Calculated properties

DFT (LDA) gives Cd2SSe (P-4m2) a V/N of 25.3 Å³ per atom.
SevenNet-0 (machine-learned potential) gives VWCN (R3m) (-1% uniaxial strain along [0001]) a V/N of 9.8 Å³ per atom.
PET-OMat-S (machine-learned potential) predicts that Pb3SnRu2O9 (P4/mmm) has a V/N of 13.2 Å³ per atom.
PBE+U gives Cd2CrPO6 (Cmcm) a V/N of 15.3 Å³ per atom.
GFN1-xTB (tight binding) predicts that cubic InP (F-43m) ((110) in-plane biaxial strain of +1.2%) has a V/N of 27.0 Å³ per atom. When unstrained InP (F-43m) is measured, the volume is 25.03 Å³/atom (diffraction).
r2SCAN+D3(BJ) gives BaInO2I (Cmcm) a V/N of 25.4 Å³ per atom.
MACE-MPA-0 (machine-learned potential) gives ordered Sn0.25Ge0.5625Si0.1875 (Cm) ((100) in-plane biaxial strain of -1%) a V/N of 25.2 Å³ per atom.
DFT-PBEsol predicts that Al2PBi (R-3m) ((0001) in-plane biaxial strain of -1.2%) has a V/N of 20.3 Å³ per atom.